Computed values

Calculations on palladium [Fm3̄m, No. 225] (+0.75% biaxial strain in the (111) plane) with PET-MAD-S 1.6 (machine-learned potential) yield a cell volume per atom of 15 Å3/atom. Experimentally, unstrained Pd (Fm-3m) has a volume of 14.71 Å³/atom (diffraction). Calculations on BaPbTaNbO₆ [F4̄3m, No. 216] with r2SCAN yield a cell volume per atom of 14 Å3/atom. With rev-vdW-DF2, we obtain for NbSn2S3Te2Se [Cm] an average distance from the Nb site to its 6 nearest neighbors of 2.577 Å. With rVV10, we obtain for C₈H₁₆N₂O₈S₂ [P1̄, No. 2] (at 2 GPa) (remark: without LO-TO splitting) a top zone-centre optical mode of 3277 cm⁻¹.